Task: estimate the r2SCAN+D4 result for FeOCl-type zirconium nitride iodide.
Answer: ε_s 16

Q: What does DFT (r2SCAN) give for orthorhombic CaPb2F6 (space group Immm)?
A: The ε_s is 19.

Task: estimate the DFT (PBEsol) result for orthorhombic Th2(CN2)N2 (space group Cmce).
Answer: ε_s 24

Q: What does r2SCAN+rVV10 give for monoclinic KI3Cl2 (space group P21/m)?
A: The ε_s is 8.

Q: What does hybrid DFT (HSE06) give for trigonal tripotassium sodium disulfate (space group P-3m1)?
A: The ε_s is 9.

Task: estimate the r2SCAN+rVV10 result for orthorhombic lutetium chloride (space group Cmcm).
Answer: ε_s 9

Task: estimate the r2SCAN+rVV10 result for α-cristobalite SiO2 (space group P41212).
Answer: ε_s 4
When it is measured, the static permittivity is 3.81 (cristobalite, ceramic, microwave frequency).

Q: What does hybrid DFT (HSE06) give for trigonal ThHgSbP (space group P3m1)?
A: The ε_s is 30.

Q: What does r2SCAN+rVV10 give for orthorhombic Cs2NiP2 (space group Cmcm)?
A: The ε_s is 12.

Task: estimate the DFT (r2SCAN) result for rhombohedral LuInF6 (space group R-3).
Answer: ε_s 6

Q: What does DFT (r2SCAN) give for rhombohedral rubidium niobate (space group R3m)?
A: The ε_s is 20.
Experiment gives RbNbO3 (Amm2) a static permittivity of 76 (powder, 200 K, dielectric measurement).

Q: What does DFT (r2SCAN) give for cubic BaCaOsH6 (space group F-43m)?
A: The ε_s is 14.

Task: estimate the hybrid DFT (HSE06) result for B-tantalum pentoxide (space group C2/c).
Answer: ε_s 31
In experiments on Ta2O5 (amorphous), the static permittivity is 23.

Task: estimate the r2SCAN+rVV10 result for trigonal K2Na(BF4)3 (space group P-3c1).
Answer: ε_s 4

Task: estimate the DFT (PBEsol) result for tetragonal NaSi2BO6 (space group P43).
Answer: ε_s 6

Q: What does DFT (r2SCAN) give for isokite (CaMg(PO4)F)?
A: The ε_s is 13.